Calculated properties

r²SCAN+U gives MnTaO3F3 (R3) a total magnetic moment per atom of 0.00 μB/atom.
DFT-r2SCAN predicts that W2Co5Al3 (R-3m) has a crystallographic density Dx of 9.95 g/cm³, a ΔE vs. competing phases of 44 meV atom⁻¹, an E_coh per atom of 5.31 eV atom⁻¹ and an electronic density of states at the Fermi level N(EF) of 0.34 per eV per atom.
HSE06 with spin-orbit coupling predicts that Cs2ZnBr4 (Pnma) has a difference between the direct and fundamental band gaps (HSE06+SOC) of 0.00 eV and an Eg(HSE06) − Eg(HSE06+SOC) of 0.12 eV.
DFT-r2SCAN gives TiV2Ni4Pt3 (C2/m) a calculated bandgap energy of 0.00 eV.
When FeBr3 (R-3) is measured, the ordered moment is 4.9 μB (single crystal, for Fe, 4.8 K, single-crystal neutron diffraction). r²SCAN+rVV10 predicts that iron(III) bromide (FeBr3) (R-3) has a maximum local magnetic moment of 3.91 μB, a saturation magnetisation μ_0M_s of 0.00 T and an energy advantage of parallel spin alignment over the best alternative arrangement of -15 meV per magnetic atom.
r²SCAN+U predicts that manganese(III) arsenate (MnAsO4) (C2/c) has a maximum local magnetic moment of 3.32 μB, a saturation magnetisation μ_0M_s of 0.66 T and an energy advantage of parallel spin alignment over the best alternative arrangement of 3.1 meV per magnetic atom.
DFT-PBE gives lithium iron sulfide (Li2FeS2) (P3m1) a formation energy per atom of -0.88 eV atom⁻¹.
PET-OMat, harmonic, on a structure that the potential relaxed and DFT didn't predicts that ZnMn4Fe2O7 (C2/m) (element: Fe) has a lowest zone-center optical phonon frequency (MLIP, imaginary shown as negative) of 109 cm⁻¹, a highest zone-centre mode wavenumber from an ML force field neglecting LO/TO splitting of 479 cm⁻¹, a lowest cell-doubling zone-boundary phonon frequency (MLIP, imaginary modes shown as negative) of 77 cm⁻¹, a most negative phonon frequency (MLIP, 0 if no imaginary modes) of 0 cm⁻¹, an upper limit of the phonon spectrum predicted by an ML potential of 536 cm⁻¹ and a ⟨ωph⟩ (ML potential) of 259 cm⁻¹.